Simulation summary

Calculations on CoFeO$_2$(OH)$_2$ (P2$_1$/c) with r2SCAN+U yield an E$_f$ of -1.30 eV/atom.
With r2SCAN+rVV10, we obtain for MgSe$_2$I (P2) an atomic volume of 29.2 Å^3/atom.
With HSE06 hybrid DFT, we obtain for Mg$_4$P$_2$Te (I$\bar{4}$m2) an E$_f$ of -0.78 eV/atom.
With r2SCAN+U, we obtain for the lanthanum magnesium cobalt oxide La$_2$MgCoO$_6$ (C2) a magnetic moment of 0.00 Bohr magnetons per atom.
Calculations on the cadmium manganese oxide CdMnO$_2$ (I$\bar{4}$2d) with r2SCAN+U yield a magnetic moment of 0.00 Bohr magnetons per atom.
With r2SCAN meta-GGA, we obtain for the lithium indium fluoride LiInF$_4$ (P3) an atomic volume of 12.3 Å^3/atom. Experiment gives LiInF4 (Pbcn) a volume of 11.54 Å³/atom (diffraction).
Calculations on the iron vanadium oxide FeVO$_3$ (Pna2$_1$) with r2SCAN+U yield a computed minimum vertical gap between the valence and conduction bands of 0.51 eV.
Calculations on Cs$_2$ScRe(CN)$_6$ (Fm$\bar{3}$m) with r2SCAN meta-GGA yield a magnetic moment of 0.00 Bohr magnetons per atom.
Calculations on CdCr$_8$Ge$_3$Se$_{16}$ (R3m) with r2SCAN meta-GGA yield a mass per unit volume of 5.24 g/cm3, an energy above the convex hull of competing phases of 50 meV per atom, an atomization energy per atom of 3.56 eV/atom and a DOS at the Fermi level of 0.20 per eV per atom.
With r2SCAN meta-GGA, we obtain for the yttrium beryllium silicide YBe$_2$Si$_2$ (C2/m) (spin-paired calculation) a mass per unit volume of 3.68 g/cm3, an atomization energy per atom of 4.55 eV/atom and a DOS at the Fermi level of 0.34 per eV per atom.
With r2SCAN meta-GGA, we obtain for LiMnO2 (Pmmn) an E$_f$ of -2.20 eV/atom. Measurements on it find a formation enthalpy of -839.4 kJ/mol (powder, 300 K).
Calculations on orthorhombic AlAuK2As2 (Pmma) with r2SCAN meta-GGA yield a magnetic moment of 0.00 Bohr magnetons per atom.